{"compound": "Cr₂As", "space_group": "#225", "method": "PET-OMat-S (machine-learned potential)", "remark": "not the ground state", "volume [Å3/atom]": 15.7, "experiment": "Cr2As (P4/nmm): volume = 13.64 Å³/atom (diffraction)"}
{"compound": "ZrVPt4Ga2", "space_group": "P-3m1", "system": "2 + 2 superlattice", "method": "PET-OMat-S (machine-learned potential)", "volume [Å3/atom]": 16.8}
{"compound": "CoNi₃Se₄", "space_group": "#215", "method": "PET-OMat-S (machine-learned potential)", "volume [Å3/atom]": 18.9}
{"compound": "Hf₂OsIn₃", "space_group": "#194", "method": "HSE06", "volume [Å3/atom]": 19.8}